Computed values

TiMnSb (Pnma, No. 62) by r2SCAN meta-GGA => formation energy from the elements -0.39 eV/atom
RhSbSe (P213, No. 198), (211) face by r²SCAN+rVV10 (remark: may be polar) => surface energy 1.51 J m⁻²
K2Li2TiO4 (P21/c, No. 14) by HSE06 hybrid DFT => calculated bandgap 5.85 eV
Ta7C6 (I4/mmm, No. 139) by r2SCAN meta-GGA => magnetic moment 0.00 μB/atom
Y2Hf3 (Pbcm) by r2SCAN meta-GGA (remark: the magnetic order is undecided) => magnetic moment 0.03 μB/atom
La4CuSb4 (P-43m), compare: mixture by DFT (PBEsol) => V0 (PBEsol) 30.44 Å3/atom, E_form at the PBEsol level -1.101 eV/atom
La3ThW6O24 (P1, No. 1) by HSE06 hybrid DFT => calculated band gap with SOC 2.18 eV, signed distance to the hull of all other phases (positive above) 30 meV/atom
bismuth metasilicate (Cmc21, No. 36) by r2SCAN meta-GGA => bulk modulus B0 75 GPa [experimental value: Bi2SiO5 (monoclinic ferroelectric, Cc): bulk modulus 69 GPa (300 K, high-pressure synchrotron powder XRD)]
Y3ScSb4 (Pm-3m) by r²SCAN+rVV10 => formation energy from the elements -1.31 eV/atom
HgP2 (P63/mmc, No. 194) by vdW-DF-cx => formation energy from the elements 0.03 eV/atom
GeS2 (P42/nmc) by r²SCAN+D4 => bulk modulus B0 33 GPa [experimental value: GeS2 (amorphous): bulk modulus 13.5 GPa]
Sm4RhSn4 (C2/m, No. 12) by r2SCAN meta-GGA (remark: 4f moments left out) => magnetic moment 0.00 μB/atom
half-Heusler lithium zinc nitride, neutral N vacancy (VN) by r²SCAN with the RPA's correction => RPA-corrected E_f(VX) for the most electronegative element X 2.59 eV
BaZr2Si8N14 (P3m1, No. 156) by r2SCAN meta-GGA => mass density 4.21 g/cm3, signed distance to the hull of all other phases (positive above) 68 meV/atom, cohesive energy of the solid 6.07 eV/atom
ScTiTaOs4Al (P4/mmm, No. 123), (312) face by r2SCAN meta-GGA => surface energy 3.08 J m⁻²
thallium carbodiimide (I4/mmm, No. 139), (001) face by r²SCAN+rVV10 => surface energy 0.28 J m⁻²
CsRbSiTe3 (P-1, No. 2) by DFT (PBEsol) => magnetic moment 0.00 μB/atom
CoMnO2 (R-3m) by r²SCAN+U => mass density 5.89 g/cm3, signed distance to the hull of all other phases (positive above) 17 meV/atom
CsY2Hf3N6 (P-3m1) by r²SCAN, for its lowest face => Φ 2.03 eV
BeSi2As2 (I-4m2, No. 119) by r2SCAN meta-GGA => formation energy from the elements -0.22 eV/atom
ThCo2AsN (Cmcm, No. 63) by r2SCAN meta-GGA => formation energy from the elements -0.82 eV/atom
Zr5Si3C (P63/mcm, No. 193), (10-11) face by r2SCAN meta-GGA => surface energy 2.03 J m⁻²
SrAg4PbBi2Cr16O56 (I4, No. 79) by HSE06 hybrid DFT => calculated bandgap 1.57 eV
NbSi (I41/amd, No. 141), (112) face, slab: large by BEEF-vdW, on RPBE's structures => ΔE_ads of H* (DFT, BEEF-vdW) 0.06 eV
SrCaBN2Cl (Pnma, No. 62) by r2SCAN meta-GGA => volume 17.0 Å3/atom
Y2PtTe2 (R-3m, No. 166) by r2SCAN meta-GGA => volume 32.3 Å3/atom
MnGe2O6 (P42/mnm, No. 136), (201) face by r2SCAN meta-GGA => surface energy 1.39 J m⁻²
Mn7As8 (Fm-3m, No. 225) by r2SCAN meta-GGA => bulk modulus B0 71 GPa
Hf10Ta2Be4HgSi8Te4 (C2/m) by r²SCAN+rVV10, for its lowest face => surface formation energy per unit area 0.18 J m⁻², Φ 3.86 eV
NaFeB2O5 (P-1, No. 2) by r2SCAN meta-GGA => volume 10.3 Å3/atom
CoNi4Cu11 (R-3m) by r2SCAN meta-GGA => volume 11.1 Å3/atom
KNaSn2O3 (P213, No. 198) by r²SCAN+rVV10 => mass density 4.50 g/cm3, signed distance to the hull of all other phases (positive above) 84 meV/atom, cohesive energy of the solid 4.09 eV/atom